DFT results

Task: estimate the LDA (VWN) result for hexagonal cesium selenide (space group P63/mmc) (constrained to the Cs2S lattice).
Answer: calculated band-gap energy 1.81 eV

Q: What does PBE+D3(BJ) give for cubic ordered InSb0.5As0.5 (space group F-43m)?
A: The calculated band-gap energy is 0.00 eV.
In experiments on InSb0.5As0.5 (alloy, zinc blende, F-43m), the band gap is 0.11 eV (film, 5 K, magneto-infrared transmission).

Task: estimate the PBE+D3(BJ) result for hexagonal ruthenium(III) bromide (space group P63/mcm) (-1.2% equibiaxial strain in (0001)).
Answer: calculated band-gap energy 0.00 eV

Task: estimate the DFT-PBEsol result for a two-dimensional crystal of tin disulfide.
Answer: calculated band-gap energy 1.50 eV

Task: estimate the PBE+D3(BJ) result for monoclinic TaScSb2Cl2 (space group P2/m).
Answer: calculated band-gap energy 0.00 eV

Q: What does AM05 give for rhombohedral TaKS3 (space group R3m)?
A: The calculated band-gap energy is 0.55 eV.

Task: estimate the DFT-r2SCAN result for TiWN2 (space group Pmm2).
Answer: calculated band-gap energy 0.00 eV

Q: What does r2SCAN+rVV10 give for orthorhombic AlB3N4 (space group Imm2) (P = 2 GPa)?
A: The calculated band-gap energy is 2.87 eV.

Q: What does HSE06+D3(BJ) give for tetragonal AlBP2 (space group P-4m2)?
A: The calculated band-gap energy is 1.40 eV.

Task: estimate the rSCAN result for beta-GaS (space group P63/mmc).
Answer: calculated band-gap energy 1.84 eV
As measured, GaS (P63/mmc) has a band gap of 2.5 eV.

Q: What does DFT-PBEsol give for orthorhombic NbZr2Hf2C3N2 (space group Imm2) (-1.5% equibiaxial strain in (100))?
A: The calculated band-gap energy is 0.00 eV.

Task: estimate the DFT-PBEsol result for monoclinic CrNb2Se4 (space group C2/m) (+2% strain along the [100] axis, no transverse cell relaxation) (remark: doubtful).
Answer: calculated band-gap energy 0.00 eV